Computed values

compound; space group; case; experiment; functional; result
ordered Hg0.8Mg0.2S; R3m, #160; -; -; HISS; theoretical smallest valence-to-conduction band gap at the same k-point 1.175 eV
wurtzite BAs; -; -1.5% [0001] uniaxial strain; unstrained BAs (zinc blende, F-43m): smallest direct gap = 4.12 eV (300 K, spectroscopic ellipsometry); mBJ; theoretical smallest valence-to-conduction band gap at the same k-point 2.575 eV
NaClF2; P63/mmc, #194; -; -; DFT-r2SCAN; theoretical smallest valence-to-conduction band gap at the same k-point 2.779 eV
Ba2SrHf3O9; P-3m1; -; -; AM05; theoretical smallest valence-to-conduction band gap at the same k-point 3.889 eV
Al2CO; R-3m, #166; +2.25% biaxial (10-10) strain at constant perpendicular cell length; -; DFT-HSE06; theoretical smallest valence-to-conduction band gap at the same k-point 1.461 eV
Ba3In2As3P; C2, #5; at a pressure of 4 GPa; -; DFT-r2SCAN; theoretical smallest valence-to-conduction band gap at the same k-point 1.289 eV
ordered AlP0.5Sb0.5; Pmc21, #26; -; -; rev-vdW-DF2; theoretical smallest valence-to-conduction band gap at the same k-point 0.842 eV
Au2ZnSnS3Se; P1, #1; -; -; DFT-HSE06; "theoretical smallest valence-to-conduction band gap at the same k-point 2.258 eV; reciprocal of the direction-averaged inverse hole effective mass 0.739 m_0"